We ran r2SCAN on AgCdGaTe3 (Cm) and found that its theoretical minimum direct energy gap is 0.28 eV.
We ran r2SCAN on Zn₃N₄Te (Pmn2₁) and found that its elastic shear modulus is 71 GPa and its modulus of elasticity in tension is 184 GPa.
We ran r2SCAN+rVV10 on a (105)-oriented surface of barium gold sulfide (BaAu₂S₂) (I4₁/amd) and found that its surface energy γ is 0.6 J/m².
When TiMn2 (P63/mmc) is calculated with r2SCAN, the ρ is 6.16 g/cm³, the ΔE vs. competing phases is -46 meV/atom, the energy of cohesion is 3.85 eV per atom and the DOS(E_F) is 0.56 per eV per atom.
We ran a learned potential, on slabs that it relaxed and DFT didn't on Ta₂Sb₄O₁₁ (P-1) and found that its mean surface energy γ of the equilibrium morphology (slabs relaxed by ML force field, not by DFT) is 0.583 J/m², its Wulff area fraction of the main facet family from slabs relaxed with a machine-learning potential but not with DFT is 29 %, its flatness of the Wulff polyhedron based on surface slabs relaxed only with a machine-learned force field is 1.02, its elongation of the Wulff construction from slabs optimized with a machine learning interatomic potential but not with DFT is 1.13 and its Wulff particle sphericity Ψ (surface slabs relaxed by a machine-learning force field, not DFT) is 0.87.
We ran HSE06 on PbSnTeSe (R3m) and found that its theoretical minimum direct energy gap is 0.41 eV and its theoretical energy gap including spin-orbit interaction is 0.00 eV.
We ran r2SCAN+rVV10 on orthorhombic PbCl₂ and found that its atomic volume is 26 Å^3/atom. As measured, PbCl2 (Pnma) has a volume of 25.91 Å³/atom (diffraction).
When Mn₃SiO₄F₂ (Pnma) is calculated with r2SCAN+U, the net spin moment is 0.0 μ_B/atom.
When a neutral Se vacancy (VSe) in lanthanum cadmium selenide (La₂CdSe₄) (Fd-3m) is calculated with r2SCAN+rVV10 (remark: unsure), the total magnetic moment change ΔM upon vacancy formation is 0.00 μ_B.
We ran r2SCAN on a neutral S vacancy (VS) in AcTe₂S (Cmcm) and found that its total magnetic moment change ΔM upon vacancy formation is 0.00 μ_B.
When a single polonium impurity atom in Zr₂CN (R-3m) is calculated with r2SCAN, the ΔH_sol(Po on Zr site) is 5.58 eV, the solution energy of Po on the Zr site at saturation is 5.66 eV and the misfit volume of substitutional polonium on the zirconium sublattice is 7.2 Å3.
We ran r2SCAN on magnesium palladium antimonide (MgPd₆Sb) (P4/mmm) and found that its heat of formation is -0.5 eV per atom.